Simulation summary

## V2C (P-3m1)
r²SCAN results
bulk modulus: 237 GPa

## orthorhombic CuPSe (#62)
GGA-PBEsol results
bulk modulus: 81 GPa

## orthorhombic Y2NiIn2Sn4 (#65)
r²SCAN results
bulk modulus: 67 GPa

## monoclinic VIn17Al18P36 (#6)
GGA-PBEsol results
bulk modulus: 77 GPa

## In24IrAs7Se48 (P1)
r2SCAN+rVV10 results
bulk modulus: 27 GPa

## tetragonal LuBi2O4I (#123)
r²SCAN results
bulk modulus: 75 GPa

## tetragonal CaRh2Si2 (#139)
r²SCAN results
bulk modulus: 131 GPa

## monoclinic ordered Sc0.125Ga0.875N (#8)
r²SCAN results
bulk modulus: 187 GPa

## Nb5In2 (C2/m)
r2SCAN+rVV10 results
bulk modulus: 156 GPa

## tetragonal Cu2HgSiTe4 (#111)
r2SCAN+rVV10 results
bulk modulus: 56 GPa

## tetragonal Mn2Pd6Cu (#136)
r²SCAN results
bulk modulus: 161 GPa

## orthorhombic Nd2InTe (#63)
r²SCAN results
bulk modulus: 59 GPa

## Ca2GaTaO6 (P21/m)
r²SCAN results
bulk modulus: 179 GPa

## triclinic Zr15PoO32 (#1)
r²SCAN results
bulk modulus: 188 GPa

## Dy4Ni3Ir (Pmm2)
r²SCAN results
bulk modulus: 90 GPa

## rhombohedral Ba2Sn(AsO4)2 (#166)
r²SCAN results
bulk modulus: 82 GPa

## tetragonal CaAlBi (#139)
r2SCAN+rVV10 results
bulk modulus: 42 GPa

## orthorhombic Zn2BeO3 (#44)
r²SCAN results
bulk modulus: 168 GPa

## orthorhombic CaAgIn4 (#63)
r²SCAN results
bulk modulus: 51 GPa

## trigonal CaZn2P2 (#164)
r²SCAN results
bulk modulus: 74 GPa

## orthorhombic Zr3Rh4Si4 (#71)
r²SCAN results
bulk modulus: 198 GPa

## monoclinic ThCCl (#12)
r2SCAN+D4 results
bulk modulus: 38 GPa

## monoclinic U2Al (#12)
r²SCAN results
bulk modulus: 87 GPa

## CaScBi (P4/nmm)
r²SCAN results
bulk modulus: 46 GPa

## Sb4Te2Se (R-3m)
r²SCAN results
bulk modulus: 24 GPa

## Ba2Ag2HfSe5 (C2/m)
r2SCAN+rVV10 results
bulk modulus: 58 GPa

## V8Tc (I4/mmm)
r²SCAN results
bulk modulus: 209 GPa

## tetragonal GdRhIn5 (#123)
r²SCAN results
bulk modulus: 78 GPa

## C4H4O3N2 (P212121)
r2SCAN+rVV10 results
bulk modulus: 15 GPa

## Cu15Mg8CoO32 (C2/m)
r2SCAN+U results
bulk modulus: 86 GPa

## Ag2ZnGeS4 (Pmn21)
r2SCAN+rVV10 results
bulk modulus: 67 GPa

## Ca2FeReO6 (P21/c)
r²SCAN results
bulk modulus: 175 GPa
experiment: bulk modulus 189 GPa (powder, 295 K, synchrotron XRD in a diamond anvil cell to about 30 GPa)